Calculated properties

PBE+D3(BJ) gives Sb4Se3Te3 [P2/m] a volume of 28.9 Å³/atom.

SevenNet-0 (machine-learned potential) gives ilmenite-type ZnSnO3 [R-3] a volume of 11.9 Å³/atom.

MACE-MPA-0 (machine-learned potential) gives Li2TiO3 [Immm] a volume of 8.9 Å³/atom. Experiment gives Li2TiO3 (C2/c) a volume of 8.86 Å³/atom (diffraction).

MACE-MPA-0 (machine-learned potential) gives BaBiO2Cl [Cmcm] a volume of 23.5 Å³/atom.

DFT-PBEsol predicts that GeSiP2 [Cm] has a volume of 16.6 Å³/atom.

PET-OMAD-S (machine-learned potential) gives MgZn2S2Se [P3m1] a volume of 21.3 Å³/atom.

PET-MAD-S 1.6 (machine-learned potential) predicts that InGa3As2Sb2 [Fmm2] has a volume of 27.1 Å³/atom.

DFT-PBEsol gives Ti2Zn5Rh [I4/mmm] a volume of 14.2 Å³/atom.

PET-MAD-S 1.6 (machine-learned potential) predicts that CaZn2As2 [P-3m1] has a volume of 20.8 Å³/atom. Measurements on it find a volume of 21.03 Å³/atom (diffraction).

PET-OMat-S+D3(BJ) (machine-learned potential) predicts that Sb6Se2Te7 [C2/m] has a volume of 30.6 Å³/atom.

BLYP predicts that Nb5VN6 [P-6] has a volume of 11.7 Å³/atom.

SevenNet-0 (machine-learned potential) predicts that Mo12IrRhNi2 [Fm-3] has a volume of 15.3 Å³/atom.